## Mg4SSe3 (space group R3m), neutral S vacancy, 32-atom cell
revPBE results
calculated widest gap near the Fermi level: 1.589 eV
calculated gap between filled and empty levels: 1.589 eV

## Co₃Ni₂Si₁₀ (space group No. 12), Al_{Si} center (site 5 of 5), substituted fraction x = 1/30
DFT-PBE results
density of states within about 0.4 eV of the Fermi level: 0.229 states/eV per atom

## 2H-molybdenum ditelluride (space group No. 194)
HSE06@PBE results
calculated smallest direct gap: 1.447 eV
measured: smallest direct gap 1.06 eV (spectroscopic ellipsometry)

## GaAl₂AsSb₂ (space group No. 156)
PBE+D3 results
remark: doubtful: it includes the strain energy of another functional's geometry
formation energy: -0.2 eV/atom

## HfTi₂Nb₃CN₅ (space group No. 8)
MACE-MPA-0 (machine-learned potential) results
formation energy: -1.3 eV/atom

## BaPtSi, (001) slab, slab thickness of about 10 Å, surface indexed in the ordered cell
DFT-PBE results
density of states within about 0.2 eV of the Fermi level: 0.533 states/eV per atom

## ReAg2Cl6 (space group R-3), sheet, 1 layer
DFT (LDA) results
net magnetic moment: 0.3 μB/atom

## CdSnSi₂O₇ (space group No. 5), Bi_{Si} center, substituted fraction x = 1/6
DFT (LDA) results
calculated widest gap near the Fermi level: 1.377 eV
calculated gap between filled and empty levels: 0.000 eV

## TaW₃Mo(010) surface (space group No. 42), thickness t = 4.5 Å
DFT-r2SCAN results
work function: 4.7 eV

## monoclinic Bi₂Pd(010) surface, thickness t = 8.5 Å
SevenNet-l3i5 (machine-learned potential) results
surface energy: 0.5 J/m2

## MgMnF4 (space group Cmmm), neutral Mg-on-Mn antisite, 24-atom cell
DFT-PBE results
mean outward shift of the defect site's first shell of neighbours: -0.086 Å
largest shift of a host atom: 0.108 Å

## GaAlB₃N₅ (space group No. 160)
PET-OMat-S (machine-learned potential) results
bulk modulus: 255 GPa